DFT results

We ran PBEsol on ZnCdAt4 (I-4) (1/1 superlattice) and found that its E_f is -0.57 eV atom⁻¹. When CdSb2PbO6 (R3) is calculated with PBEsol (remark: without LO-TO splitting), the highest phonon wavenumber at q = 0 (without LO–TO splitting) is 608 cm^-1. When Na2AgSb (Cmcm) is calculated with r2SCAN, the volume is 26.2 A^3/atom. In the lab, it shows a volume of 26.50 Å³/atom (diffraction). When BaSiTeO6 (P-6c2) is calculated with DD-r2SCANH, the theoretical smallest valence-to-conduction band gap at the same k-point is 7.195 eV. When Li2MgBr4 (Cmmm) is calculated with HSE06, the lowest zone-center optical phonon frequency (negative if imaginary) is 60.47 cm^-1. We ran rVV10 on PbZnSSe (P63mc) and found that its E_f is -0.58 eV atom⁻¹. We ran r2SCAN on NaLiRaSnSe4 (I-4) and found that its ρ is 4.856 g/cm^3, its mean distance to the closest neighbouring atom is 2.709 Å, its cell length a is 7.393 Å, its lattice constant c is 8.642 Å, its average bond length from Li to its 4 closest atoms is 2.615 Å and its average bond length from Na to its 4 closest atoms is 2.910 Å. We ran r2SCAN on CdSiF6 (R-3) (+1% (10-10) biaxial strain) and found that its theoretical band gap E_g is 5.94 eV. When SrCu (R-3m) is calculated with r2SCAN+SOC, the volume is 31.1 A^3/atom. We ran PBEsol+D4 on AuIn3As2Te2 (P-4m2) (under an applied pressure of 6 GPa) and found that its volume is 27.3 A^3/atom. We ran AM05 on InAl2N3 (P3m1) (+1.5% (10-10) biaxial strain) and found that its theoretical smallest valence-to-conduction band gap at the same k-point is 0.866 eV. When MgZnHfTiN4 (P2/m) (+2.4% biaxial strain in (001), no Poisson relaxation) is calculated with PBEsol (remark: without LO-TO splitting), the highest phonon wavenumber at q = 0 (without LO–TO splitting) is 653 cm^-1. We ran r2SCAN on Mg2CdZnO4 (P-4m2) (at 6 GPa) and found that its cell length a is 3.261 Å, its lattice constant c is 9.261 Å, its ρ is 4.898 g/cm^3, its mean distance to the closest neighbouring atom is 1.973 Å, its smallest first-neighbour distance of magnesium is 1.942 Å and its distance from Mg to its farthest first-shell neighbor is 1.942 Å. We ran r2SCAN on SrH2PbO2BrCl (Cm) (+1% uniaxial strain along [100]) and found that its E(ε) − E(0) is 0.205 meV/atom and its uniaxial stress (+ tensile, − compressive) is 0.344 GPa. We ran WC on AuAsO4 (C2/c) (remark: doubtful: it relaxed to a cell whose proportions differ from the given one's by over 8%) and found that its E_f is -0.68 eV atom⁻¹. We ran r2SCAN on Be2Hg4Se5Te (P3m1) and found that its lowest zone-center optical phonon frequency (negative if imaginary) is 13.00 cm^-1.